PBEsol+D3 run on Bi2Sb2SeSTe4, lead-for-antimony substitution (site 2 of 2) in a sheet, 1 in 4 finished: theoretical largest gap near EF = 0.752 eV, theoretical HOMO-LUMO energy gap ΔEHL = 0.000 eV
rVV10 run on monoclinic HfO2 [P21/c], neutral O vacancy (3-fold site), 24-atom cell finished: theoretical largest gap near EF = 2.655 eV, theoretical HOMO-LUMO energy gap ΔEHL = 1.017 eV; vs measured: undoped HfO2 (monoclinic, P21/c): band gap 5.54 eV (single crystal, optical measurement quoted from earlier work)
GGA-PBEsol run on Ga3AlN4 [P3m1], germanium-for-aluminum substitution, 1 in 4 finished: theoretical largest gap near EF = 1.945 eV, theoretical HOMO-LUMO energy gap ΔEHL = 0.000 eV; vs measured: Ga3AlN4 (alloy, P63mc): band gap 3.95 eV (film, 106 nm, 300 K, spectroscopic ellipsometry)
r2SCAN+rVV10 run on SnGeSeTe [Pm], neutral selenium monovacancy (next to 3 Ge), 32-atom cell finished: theoretical largest gap near EF = 0.487 eV, theoretical HOMO-LUMO energy gap ΔEHL = 0.487 eV
HSE03 run on GeSi2N4 [Pm], neutral N vacancy (site 1 of 8), 28-atom cell (remark: doubtful: the moment doesn't fit the electron count, so bands are partly filled on this k-mesh) finished: theoretical largest gap near EF = 1.581 eV, theoretical HOMO-LUMO energy gap ΔEHL = 0.000 eV, total spin moment per cell = 0.750 μ_B, largest local spin magnetic moment μ_spin = 0.123 μ_B
LDA run on CaCl2 [R-3m], bromine-for-chlorine substitution, 1 in 32 finished: theoretical largest gap near EF = 4.848 eV, theoretical HOMO-LUMO energy gap ΔEHL = 4.848 eV; vs measured: undoped CaCl2 (Pnnm): band gap 10.5 eV (single crystal, XPS and quantum yield)
GGA-PBEsol run on YNbO4 [P2/c], neutral niobium monovacancy, 24-atom cell finished: theoretical largest gap near EF = 2.259 eV, theoretical HOMO-LUMO energy gap ΔEHL = 0.000 eV; vs measured: undoped YNbO4 (C2/c): band gap 4.1 eV
PBE+D3 run on zinc-blende ZnS [F-43m], nitrogen-for-sulfur substitution, 25% N finished: theoretical largest gap near EF = 1.738 eV, theoretical HOMO-LUMO energy gap ΔEHL = 0.000 eV; vs measured: undoped ZnS (β, zincblende, F-43m): band gap 3.84 eV
r²SCAN run on GeSi5N8 [I-4], aluminum-for-silicon substitution (site 2 of 2), 1 in 20 finished: theoretical largest gap near EF = 4.066 eV, theoretical HOMO-LUMO energy gap ΔEHL = 0.000 eV
PBE+D3 run on monoclinic GaAlO3 [C2/m], silicon-for-gallium substitution, 16.7% Si finished: theoretical largest gap near EF = 3.079 eV, theoretical HOMO-LUMO energy gap ΔEHL = 0.000 eV; vs measured: GaAlO3 (alloy, R-3c): band gap 6.45 eV (film, XPS energy-loss onset)
GGA-PBE run on Ni2HfTiO6 [R3], Cu substituting for Ni (site 2 of 2), 1 in 8 finished: theoretical largest gap near EF = 0.869 eV, theoretical HOMO-LUMO energy gap ΔEHL = 0.000 eV
GGA-PBE run on Pb4Ti2Sb2O13 [Imm2], neutral antimony monovacancy, 42-atom cell finished: theoretical largest gap near EF = 1.056 eV, theoretical HOMO-LUMO energy gap ΔEHL = 0.000 eV
GGA-PBEsol run on KBe2BO3F2 [R32], chlorine-for-oxygen substitution, 1 in 12 finished: theoretical largest gap near EF = 3.348 eV, theoretical HOMO-LUMO energy gap ΔEHL = 1.442 eV; vs measured: undoped KBe2BO3F2 (R32): optical gap 9.7 eV (7 K, lowest)
GGA-PBE run on InGaZnO4 [R3m] finished: theoretical largest gap near EF = 1.082 eV, theoretical HOMO-LUMO energy gap ΔEHL = 1.082 eV; vs measured: InGaZnO4 (R-3m): band gap 3.5 eV (single crystal)
PBE0 run on Pb3ZrTi2O9 [Pm] finished: theoretical largest gap near EF = 4.052 eV, theoretical HOMO-LUMO energy gap ΔEHL = 4.052 eV
B3LYP run on InGa2Al3N6 [P3m1], Mg substituting for Al (site 1 of 3), 11.1% Mg finished: theoretical largest gap near EF = 2.198 eV, theoretical HOMO-LUMO energy gap ΔEHL = 0.000 eV
GGA-PBEsol run on BP [Imm2], neutral lithium at an interstitial site, under -1.2% of biaxial strain in the (110) plane, 32-atom cell finished: theoretical largest gap near EF = 0.934 eV, theoretical HOMO-LUMO energy gap ΔEHL = 0.000 eV; vs measured: undoped BP (F-43m): band gap 2.0 eV (298 K)
r²SCAN run on SnSiC2 [R3m] finished: theoretical largest gap near EF = 1.236 eV, theoretical HOMO-LUMO energy gap ΔEHL = 1.236 eV
LDA run on YAlO3 [R32], N substituting for O (next to 2 Al and 2 Y), 16.7% N finished: theoretical largest gap near EF = 2.824 eV, theoretical HOMO-LUMO energy gap ΔEHL = 0.119 eV
AM05 run on GeSi2O6 [C2], nitrogen-for-oxygen substitution (site 3 of 3), 2.78% N finished: theoretical largest gap near EF = 3.057 eV, theoretical HOMO-LUMO energy gap ΔEHL = 0.753 eV
PBE0 run on LaScTa2O8 [Cm] finished: theoretical largest gap near EF = 5.681 eV, theoretical HOMO-LUMO energy gap ΔEHL = 5.681 eV
LAK run on Cd2SeTe [R3m], under -1.2% of biaxial strain in the (0001) plane ({111} on the underlying cubic axes) finished: theoretical largest gap near EF = 0.772 eV, theoretical HOMO-LUMO energy gap ΔEHL = 0.772 eV
HSE06@PBE run on InGa3N4 [P63mc], neutral indium monovacancy, 32-atom cell (remark: doubtful) finished: theoretical largest gap near EF = 0.961 eV; vs measured: In0.25Ga0.75N (alloy, wurtzite, P63mc): band gap 2.71 eV (film, spectroscopic ellipsometry)
AM05 run on Ta3SbO10 [Pm], neutral O vacancy (site 8 of 10), 28-atom cell finished: theoretical largest gap near EF = 2.173 eV, theoretical HOMO-LUMO energy gap ΔEHL = 2.173 eV